Computed values

Within a learned potential, quasi-harmonic to first order, on a structure that the potential relaxed and DFT didn't, orthorhombic Ni1 Y1 Zn4 (No. 66) is found to have a MLIP-predicted CLTE at T = 300 K, averaged over the three axes of 16.4 ×10⁻⁶ K⁻¹, a mean Grüneisen constant at 300 K using a machine-learned force field of 1.88, a (∂P/∂T)_V at 300 K from a machine-learned interatomic potential of 4.62 MPa/K, an a-axis CTE at 300 K (MLIP) of 18.6 ×10⁻⁶ K⁻¹, a coefficient of thermal expansion in the b direction at 300 K calculated with a machine learning interatomic potential of 17.6 ×10⁻⁶ K⁻¹ and a thermal expansion coefficient along the c axis at 300 K from a machine-learned potential of 13.0 ×10⁻⁶ K⁻¹.
monoclinic B1 W4 (No. 12) was studied in r²SCAN, where its D_calc equals 17.80 g/cc, its energy relative to competing phases equals 171 meV atom⁻¹, its energy of cohesion equals 7.60 eV atom⁻¹ and its density of states at the Fermi level equals 0.44 per eV per atom.
Within r2SCAN+rVV10, orthorhombic F3 Pb2 (No. 59) is found to have a net magnetic moment μ of 0.0 μB per atom.
Within r²SCAN, tetragonal Ge1 Ni5 Ti1 (No. 139) (remark: the magnetic order is undecided) is found to have a highest magnetic moment on any atom of 0.12 μB, a Js of 0.01 T, a spin polarization ratio at the Fermi energy (absolute value) of 10 % and an energy by which FM order is favored over the best competing order of 1 meV per magnetic atom.
Within r2SCAN+rVV10, ScP (P63/mmc) is found to have a D_calc of 3.32 g/cc, an energy of cohesion of 5.53 eV atom⁻¹ and a density of states at the Fermi level of 0.109 per eV per atom. In experiments on ScP (Fm-3m), the density is 3.28 g/cm³ (X-ray) and the cohesive energy is 1062 kJ/mol (heats of formation).
monoclinic N5 Ta2 V1 (No. 11) was studied in r²SCAN, where its mean atomic volume equals 12 A^3/atom.
Li2Si2O5 (Ccc2) was studied in r²SCAN, where its net magnetic moment μ equals 0.0 μB per atom.
Within r²SCAN, Mg3NiTi5N9 (C2/m) is found to have a mean atomic volume of 10 A^3/atom.
Within GGA-PBEsol, hexagonal B2 Be19 C9 (No. 186) is found to have a D_calc of 2.48 g/cc, an energy relative to competing phases of 33 meV atom⁻¹ and a density of states at the Fermi level of 0.02 per eV per atom.
Within r²SCAN, orthorhombic Hf1 Si3 (No. 51) is found to have a mean atomic volume of 18 A^3/atom.
Within r²SCAN, Li5AsO (Pnma) is found to have a mean atomic volume of 12 A^3/atom.
trigonal Hf2 Ni3 V5 (No. 164) was studied in r²SCAN, where its D_calc equals 9.08 g/cc, its energy relative to competing phases equals 132 meV atom⁻¹, its energy of cohesion equals 5.14 eV atom⁻¹ and its density of states at the Fermi level equals 1.14 per eV per atom.
rhombohedral Co3 N4 Ti2 Y1 (No. 166) was studied in r²SCAN, where its highest magnetic moment on any atom equals 1.48 μB, its Js equals 0.00 T, its spin polarization ratio at the Fermi energy (absolute value) equals 0.00 % and its energy by which FM order is favored over the best competing order equals -29 meV per magnetic atom.
Within r²SCAN, KClO3 (I-43m) is found to have a computed VBM–CBM gap of 5.9 eV. Measurements on KClO3 (P21/m) find a band gap of 8.0 eV (reflection and photoemission yield spectra).
hexagonal Cu9 Fe3 Mg8 O27 Sb4 (No. 189) was studied in r2SCAN+U, where its computed direct band gap equals 0.75 eV.
triclinic Se5 W1 (No. 2) was studied in r2SCAN+rVV10, where its computed VBM–CBM gap equals 1.1 eV.